DFT-PBE gives EuCo2Ga3 (Cmcm) a ΔE_f of -0.40 eV atom⁻¹. r2SCAN+rVV10 gives GdNaRb2F6 (I4/m, tetragonal) (substrate: InAs(001)) a misfit strain for the best simple lattice match to InAs(001) of 2 %, an epitaxial strain on InAs(001) at the optimal symmetry-conserving lattice match of 2 % and a minimal coincident interface area (MCIA) with InAs(001) at 2% tolerance of 37 Å². DFT-r2SCAN gives Ta5W2Re2Sn (R-3m) a bulk modulus B of 250 GPa. BEEF-vdW predicts that KAg2F7 (C2) has a volume per atom of 18.6 Å3/atom. r2SCAN+U predicts that Fe5Lu3O12 (Ia-3d, cubic) has a bulk modulus B of 171 GPa. DFT-PBEsol gives SnNiYb (Pnma, orthorhombic) a PBEsol band gap excluding f states (at the Hubbard-I valence) of 0.0 eV. r2SCAN+U predicts that FeLi2F4 (Pbam, orthorhombic) has a calculated minimum direct band gap of 3.43 eV. DFT-PBE gives Al6Cu3Ce (P-6m2, hexagonal) a maximum local magnetic moment of 0.54 μB, a saturation magnetization of 0.05 T, a magnitude of the spin polarization at the Fermi level of 41 % and an energetic preference for ferromagnetism over the lowest-lying alternative ordering of 2 meV per magnetic atom. Experiment gives Cs2NaInCl6 (Fm-3m) an optical gap of 4.9 eV (powder, UV-vis absorption). G0W0 with the Bethe-Salpeter equation (from r2SCAN) predicts that Cs2NaInCl6 (Fm-3m) has a calculated E_g^opt (G0W0+BSE) of 5.09 eV, a lowest G₀W₀-BSE excitation energy at Q = 0 of 5.09 eV and a calculated excitonic binding energy entering the optical bandgap of 1.08 eV. r2SCAN+U predicts that AlNi3LiO5 (C2/m, monoclinic) has a ΔE_f of -1.93 eV atom⁻¹. r2SCAN+U gives PdFeKF6 (P4_2/mmc, tetragonal) a volume per atom of 15.2 Å3/atom. DFT-r2SCAN gives NaPF6 (Cmc21) a ΔE_f of -2.94 eV atom⁻¹.